First-principles data

DFT (PBEsol) gives monoclinic lanthanum dititanate an average volume per atom of 12 Å3/atom. In experiments on La2Ti2O7 (P21), the volume is 12.65 Å³/atom (diffraction).
DFT (r2SCAN) gives Na2Li2B2O5 [Cmcm] a mass per unit volume of 2.46 g cm⁻³, a formation energy with respect to competing phases of -16 meV atom⁻¹ and an atomization energy per atom of 5.29 eV per atom.
DFT (PBEsol) predicts that YSc2O4 [Cmcm] has an average volume per atom of 12 Å3/atom.
DFT (r2SCAN) predicts that Zr2NTe2 [P-3m1] has a mass per unit volume of 6.75 g cm⁻³, a formation energy with respect to competing phases of 202 meV atom⁻¹, an atomization energy per atom of 5.36 eV per atom and a DOS at the Fermi level of 0.43 per eV per atom.
DFT (r2SCAN) gives a (11-20)-oriented LiSn4 surface [P-6m2] a specific surface energy of 0.4 J/m^2.
r2SCAN+rVV10 predicts that AgAuHg [Ama2] has an E_form of 0.0 eV per atom.
DFT (r2SCAN) gives carbon dioxide (CO2) [I-42d] (temperature: 300) a highest principal lattice thermal conductivity (LTC) at room temperature from an r2SCAN phonon BTE calculation of 132.69 W/mK, a directionally averaged lattice thermal conductivity κl at room temperature for a monoisotopic composition (Peierls–Boltzmann equation, r2SCAN) of 128.41 W/mK, a four-phonon (4ph) share of scattering among the phonons responsible for heat transport at room temperature from the Peierls–Boltzmann equation in r2SCAN of 1.7 %, a thermal-conductivity-weighted median phonon mean free path at room temperature from r2SCAN BTE calculations of 109.3 nm, a r2SCAN phonon thermal conductivity in the a direction at room temperature from Boltzmann transport theory of 125.26 W/mK and a lattice thermal conductivity along the b axis at room temperature (BTE, r2SCAN) of 125.26 W/mK.
DFT (r2SCAN) gives Hf3SnO8 [Immm] a bulk modulus of 222 GPa.
DFT (r2SCAN) predicts that CsMgBi [P213] has a shear modulus G of 7 GPa and an E-modulus of 19 GPa.
DFT (r2SCAN) predicts that Cs4Cu10Au5 [P4/n] (wavelength: 633, thickness: 10) has a CIELAB yellow-blue coordinate b* of 9, a C* of 12, a solar-weighted absorptance of a planar surface of 53 %, a T_vis (daylight, 10 nm thick film) of 59 %, a width of the photon-energy interval showing hyperbolic behaviour of 0.76 eV and a reflectance difference between polarizations at 633 nm of 50 points.
r2SCAN+rVV10 gives Y4BiMgSe4 [I4/m] a width of the photon-energy interval showing hyperbolic behaviour of 0.00 eV, a C* of 14, a CIE L* of 50, a CIELAB red–green component of 6, a CIELAB yellow-blue coordinate b* of -13 and a lowest principal plasma energy of 3.34 eV.
DFT (r2SCAN) predicts that Ra4Ba2Hf5TiO18 [C2/m] has an E_form of -3.5 eV per atom.
DFT (r2SCAN) predicts that Ba2PdO3 [Immm] has an E_form of -2.2 eV per atom.
Boltzmann equation in PET-OMat, on a structure that the potential relaxed and DFT didn't gives NiGeO3 [P21/c] (temperature: 300) an average lattice thermal conductivity at room temperature from the Boltzmann transport equation with a machine-learned potential of 6.48 W/mK, a BTE-calculated κ_latt in the direction of easiest heat flow at room temperature (ML interatomic potential) of 8.30 W/mK, a lattice contribution to the thermal conductivity at room temperature, minimized over direction (Boltzmann equation, ML interatomic potential) of 5.22 W/mK, a κL,max/κL,min at room temperature (MLIP, BTE) of 1.59, a mean phonon thermal conductivity κph at room temperature for isotopically pure material (Boltzmann transport, machine-learned force field) of 6.55 W/mK and a mean ratio of phonon linewidth to phonon frequency at room temperature from the Boltzmann equation with MLIP force constants of 1.63 %.
G0W0@r2SCAN (with r2SCAN's spin-orbit coupling added) gives WMoSe2S2 [P-6m2] a computed direct bandgap Eg,dir (G0W0 with SOC) of 1.34 eV and a computed energy difference between the lowest direct and fundamental quasiparticle gaps (G₀W₀ including spin–orbit coupling) of 0.12 eV.
Boltzmann equation in PET-MAD, on a structure that the potential relaxed and DFT didn't predicts that ZnSi2S [R3m] (temperature: 300) has an average lattice thermal conductivity at room temperature from the Boltzmann transport equation with a machine-learned potential of 23.10 W/mK, a BTE-calculated κ_latt in the direction of easiest heat flow at room temperature (ML interatomic potential) of 24.95 W/mK, a lattice contribution to the thermal conductivity at room temperature, minimized over direction (Boltzmann equation, ML interatomic potential) of 19.41 W/mK, a κL,max/κL,min at room temperature (MLIP, BTE) of 1.29, a mean phonon thermal conductivity κph at room temperature for isotopically pure material (Boltzmann transport, machine-learned force field) of 24.41 W/mK and a mean ratio of phonon linewidth to phonon frequency at room temperature from the Boltzmann equation with MLIP force constants of 0.79 %.
r2SCAN+rVV10 gives the (001) surface of Ta4SiAs3 [Pmm2] a specific surface energy of 2.3 J/m^2.
a learned potential, on a structure that the potential relaxed and DFT didn't predicts that Ba4C4Bi [I-42d] has a mean atomic volume of the structure optimised with a machine-learned potential and not with DFT of 26.65 Å3/atom, a formation energy from a machine-learning potential on its own relaxed structure without DFT relaxation of -0.359 eV per atom and a machine-learned force field energy above the hull of competing phases (MLFF-optimised geometry, not optimised by DFT) of 61 meV atom⁻¹.
DFT (r2SCAN) gives NaScTi2O6 [R3] a mass per unit volume of 3.88 g cm⁻³ and an atomization energy per atom of 6.44 eV per atom.
r2SCAN+rVV10 gives BiCdI2 [P-3m1] a bulk modulus of 19 GPa.
r2SCAN, Reuss's bound at 300 K gives Nb2Ni [Fmmm] a Reuss bulk modulus KR at room temperature (r2SCAN) of 185.3 GPa.
r2SCAN+rVV10 gives Pt3S2 [Immm] a second-highest principal plasma energy divided by the highest of 0.97, a solar-weighted absorptance of a planar surface of 51 %, a T_vis (daylight, 10 nm thick film) of 29 %, a LSPR quality factor −ε′/ε″ (λ = 633 nm) of 0.00, a reflectance R at λ = 633 nm of 46 % and a reflectance difference between polarizations at 633 nm of 7 points.
DFT (r2SCAN) predicts that NiAlSi [Ima2] has a second-highest principal plasma energy divided by the highest of 0.87, a solar-weighted absorptance of a planar surface of 35 %, a T_vis (daylight, 10 nm thick film) of 23 %, a LSPR quality factor −ε′/ε″ (λ = 800 nm) of 0.76, a reflectance R at λ = 800 nm of 68 % and a reflectance difference between polarizations at 800 nm of 24 points.
hybrid DFT (HSE06) gives zinc selenide (ZnSe) [Amm2] a computed bandgap of 2.3 eV. Measurements on ZnSe (cubic, F-43m) find a band gap of 2.6 eV.
perturbation theory (r2SCAN) gives Ag3Sn5P6 [I-43m] (temperature: 600, bands: hse06, carriers: holes, doping: 19) a high-frequency dielectric constant used as input to AMSET of 15.8.
DFT (PBEsol) gives U2Mo2C3 [C2/m] a mass per unit volume of 12.67 g cm⁻³, a formation energy with respect to competing phases of 65 meV atom⁻¹ and a DOS at the Fermi level of 0.94 per eV per atom.
r2SCAN+rVV10 gives CsAg3Hg2SnAs4Te2Se10 [C2] an average volume per atom of 29 Å3/atom.
hybrid DFT (HSE06) predicts that TlPbBi2NiNb3O13 [P1] has a computed bandgap of 2.0 eV.
r2SCAN+U gives Ti4SnV2O15 [C2/c] an average volume per atom of 11 Å3/atom.
r2SCAN+rVV10 gives LiCuAsP3 [P21] an E_form of -0.3 eV per atom.
phonons at Γ and the response to a field (r2SCAN) gives ZnGaON [Pmc21] a static dielectric constant used in AMSET of 10.4 and an effective POP energy of 70 meV.
DFT (r2SCAN) predicts that perovskite CaNbO3 has a bulk modulus of 179 GPa.